Simulation summary

Na3AgS2 in Ibam, +1% biaxial strain in the (001) plane, other dimensions held by SevenNet-l3i5 (machine-learned potential) → elastic strain energy 0.921 meV/atom, mean in-plane normal stress in the tension-positive convention 0.608 GPa
LiC in Immm, No. 71, ε_biax = -2.25% in the (100) plane by DFT (LDA) → mean atomic volume 11 Å³ per atom; vs observed: unstrained LiC (Immm): volume 11.99 Å³/atom (diffraction)
ScAlO3 in Pm-3m, No. 221 by rigid-ion Morse (force field) → bulk elastic modulus 186 GPa; vs observed: ScAlO3 (GdFeO3-type perovskite, Pnma): bulk modulus 218 GPa (isothermal, from high-pressure compression)
MnI2 in P-3m1, No. 164, at 8 gigapascals by DFT-HSE06 (remark: not the ground state) → net magnetic moment μ 1.7 μB/atom
Fe5Ni3 in Cmmm, No. 65 by SevenNet-l3i5 (machine-learned potential) → Voigt–Reuss–Hill shear modulus 59.44 GPa, VRH Young's modulus 156.4 GPa
SnSiO4 in F-43m by GW (G0W0@LDA) → calculated direct band gap 6.149 eV
cubic perovskite BaZrO3, initial symmetry P4mm by DFT-PBEsol → E_f -3.4 eV per atom; vs observed: formation enthalpy -1779.4 kJ/mol, or -3.6884 eV/atom
BiNbSe4 in P-6m2, No. 187 by PET-MAD-S 1.6 (machine-learned potential) (remark: doubtful: it includes the strain energy of another functional's geometry) → E_f -0.4 eV per atom
YScN2 in P4/mmm, No. 123 by PET-MAD-S 1.6 (machine-learned potential) → bulk elastic modulus 162 GPa
Fe3CuZn4 in Im-3m, No. 229 by DFT-PBE (remark: not the ground state) → D(E) averaged from about 0.4 eV below to about 0.4 eV above EF 1.052 states/eV per atom, highest spin magnetic moment among all atomic sites 2.400 Bohr magnetons
NaLiSe in P4/nmm by PET-MAD-S 1.6+D3(BJ) (machine-learned potential) → C44 20.86 GPa, Poisson's ratio νH in the Hill approximation 0.235, longitudinal acoustic velocity (polycrystalline average) 4.498 km s⁻¹, transverse wave speed cT in a polycrystalline solid 2.647 km s⁻¹, Debye temperature derived from elastic moduli 316.5 K
NiS in R-3m, No. 166 by MACE-MPA-0 (machine-learned potential) → mean atomic volume 13 Å³ per atom; vs observed: NiS (R3m): volume 14.02 Å³/atom (diffraction)
SrNbO2Te in P4/mmm, No. 123 by MACE-MPA-0 (machine-learned potential) → C44 11.02 GPa, Poisson's ratio νH in the Hill approximation 0.318
ScGa4AlN6 in P3m1, No. 156 by PET-OMAD-S (machine-learned potential) → bulk elastic modulus 173 GPa
Cu3Mg2CdAs4 in P-42m, No. 111 by TPSS → D(E) averaged from about 0.2 eV below to about 0.2 eV above EF 0.459 states/eV per atom
Mg2LaTaO6 in R-3, No. 148, ε_biax = -1% in the (0001) plane by DFT-PBEsol → electron effective mass 1.41 m₀